Simulation summary

According to HSEsol, cubic K$_2$PbCl$_6$ (potassium hexachloroplumbate) [Fm$\bar{3}$m] has a volume of 28.4 Å³ per atom.

At the r2SCAN meta-GGA level, hexagonal BaBeGe [P6$_3$/mmc] shows a volume of 24.9 Å³ per atom.

At the r²SCAN+rVV10 level, Mn(NH3)H2 [C2/m] shows a volume of 10.3 Å³ per atom.

According to r²SCAN+U, tetragonal Sr$_2$VMoO$_6$ [I4/m] has a volume of 12.2 Å³ per atom.

According to r²SCAN+D4, H2SeCl2O4 [Cm] has a volume of 15.5 Å³ per atom.

According to DFT (PBE), orthorhombic SrMgZn [Pnma] has a volume of 28.1 Å³ per atom.

According to r²SCAN+rVV10, AlIn2LiCl6 [P-3m1] has a volume of 23.9 Å³ per atom.

According to HSE06 hybrid DFT, orthorhombic Ba$_3$Tm$_2$S$_6$ [Cmcm] has a volume of 27.9 Å³ per atom.

According to DFT-LDA, monoclinic Ba$_2$HgO$_2$I$_2$ [C2/m] has a volume of 26.9 Å³ per atom.

At the DFT (PBE) level, BaBOF3 [P21] shows a volume of 15.6 Å³ per atom. In the lab, BaBOF3 (Pnma) shows a volume of 14.17 Å³/atom (diffraction).

According to r²SCAN+U, orthorhombic KTiF$_3$ [Pnma] has a volume of 14.8 Å³ per atom.

At the DFT (PBE) level, beta-copper(II) pyrophosphate [C2/m] shows a volume of 11.8 Å³ per atom. Measurements on it find a volume of 10.91 Å³/atom (diffraction).

According to r²SCAN+U, orthorhombic NiCoOF$_3$ [Pmn2$_1$] has a volume of 10.8 Å³ per atom.

At the DFT (PBEsol) level, cubic CaThNi$_4$ [F$\bar{4}$3m] shows a volume of 15.1 Å³ per atom.

At the r2SCAN meta-GGA level, Li2Mn2GaTe5 [C2] shows a volume of 30.6 Å³ per atom.

At the r2SCAN meta-GGA level, tetragonal TiMn$_2$Co$_4$Si [P4/mmm] shows a volume of 11.6 Å³ per atom.